Simulation summary

[r2SCAN] NaPbFe₂O₆ in Fm3̄m, No. 225: ΔH_f = -1.34 eV atom⁻¹
[PBEsol] Sc₂CuHg in Fm3̄m, No. 225: cell volume per atom = 18.8 Å³/atom
[r²SCAN+rVV10] Ta₄As₃Te₂ in R3m, No. 160: cell volume per atom = 20.3 Å³/atom
[HSEsol] Nd₂Te₃ in Pnma, No. 62: ΔH_f = -1.75 eV atom⁻¹ [lab value: Nd2Te3 (phase not stated): formation enthalpy = -190 kcal/mol (298 K)]
[PBE] ScMg₅Pt₆Sn₃ in P3m1, No. 156: energy relative to competing phases = 19 meV atom⁻¹
[r2SCAN] Sr₂Cu₃O₄Cl₂ in I4/mmm, No. 139: mass per unit volume = 4.39 g cm⁻³, atomisation energy per atom = 4.43 eV atom⁻¹
[PBE] TiTaVO₆ in P4₂nm, No. 102: mass per unit volume = 6.30 g cm⁻³, energy relative to competing phases = 18 meV atom⁻¹, atomisation energy per atom = 6.91 eV atom⁻¹, D(E_F) = 0.36 per eV per atom
[r2SCAN] MgPdCuAu in I-4m2: net magnetization = 0.00 μ_B/atom
[r²SCAN+rVV10] Co2O(SO4) in I41/amd: maximum local magnetic moment = 2.53 μ_B
[r2SCAN] BeP₂O₆ in P4₃2₁2, No. 96: mass per unit volume = 2.63 g cm⁻³, energy relative to competing phases = 19 meV atom⁻¹, atomisation energy per atom = 5.55 eV atom⁻¹
[r2SCAN] RbMnF₄ in C2/c, No. 15: mass per unit volume = 3.93 g cm⁻³, energy relative to competing phases = 11 meV atom⁻¹, atomisation energy per atom = 4.24 eV atom⁻¹
[PBE] Mn₁₅Ga₃Sb₂ in I4/mmm, No. 139: cell volume per atom = 13.2 Å³/atom
[r²SCAN+U] Co8O3(PO4)4Cl in P1: maximum local magnetic moment = 2.80 μ_B, magnetic polarization J = 0.03 T, energy change from FM to the most stable non-FM ordering = -63 meV per magnetic atom
[r²SCAN+D4] AuSbCl₇ in C2, No. 5: cell volume per atom = 29.5 Å³/atom
[PBE] Re₄PdAl₃ in P4/mmm, No. 123: ΔH_f = -0.39 eV atom⁻¹
[r2SCAN] CsBrF6 in R-3: cell volume per atom = 17.9 Å³/atom [lab value: volume = 17.48 Å³/atom (diffraction)]
[r2SCAN] IrS₂ in Fd3̄m, No. 227: mass per unit volume = 7.21 g cm⁻³, energy relative to competing phases = 211 meV atom⁻¹, atomisation energy per atom = 4.65 eV atom⁻¹, D(E_F) = 1.22 per eV per atom [lab value: IrS2 (Pnma): density = 8.43 g/cm³ (298 K), cohesive energy = 4.77 eV per atom]
[HSE06] NaSr₂NI₂ in P3̄m1, No. 164: calculated bandgap energy = 2.66 eV
[r2SCAN] Y₂U₂S₃ in R3̄m, No. 166: calculated bandgap energy = 0.00 eV
[r2SCAN] TlGa2ClF6 in Pc: cell volume per atom = 15.2 Å³/atom
[PBE] GaVMoO₇ in P1, No. 1: mass per unit volume = 1.63 g cm⁻³, energy relative to competing phases = 67 meV atom⁻¹, atomisation energy per atom = 5.62 eV atom⁻¹
[r2SCAN] Ba2HfSe4 in I4/mmm: B_0 = 52 GPa
[r2SCAN] ScAsO₄ in I4₁/a, No. 88: ΔH_f = -2.46 eV atom⁻¹
[r2SCAN] Zr₂RhCd in Fm3̄m, No. 225: net magnetization = 0.00 μ_B/atom